Within DFT (PBE), rhombohedral LiCrVF6 in R3, rhombohedral is found to have an atomic volume of 12.0 Å³ per atom.
Within r2SCAN+U, trigonal SrCo2SbO6 in P312, trigonal is found to have an atomic volume of 13.5 Å³ per atom.
Within DFT (PBE), monoclinic CeZrTaO6 in Cm, monoclinic is found to have an atomic volume of 15.0 Å³ per atom.
hexagonal BaO in P63/mmc, hexagonal was studied in r2SCAN meta-GGA, where its atomic volume equals 24.9 Å³ per atom.
CsBaGa2Sn2 in P63/mmc was studied in r2SCAN meta-GGA, where its atomic volume equals 35.0 Å³ per atom.
tetragonal CsLi2TaS4 in I-42m, tetragonal was studied in r2SCAN+rVV10, where its atomic volume equals 25.8 Å³ per atom.
CrB-type YCo was studied in DFT (PBE), where its atomic volume equals 20.5 Å³ per atom.
In2Te3 in Imm2 was studied in r2SCAN meta-GGA, where its atomic volume equals 37.4 Å³ per atom. In the lab, In2Te3 (F-43m) shows a volume of 35.18 Å³/atom (diffraction).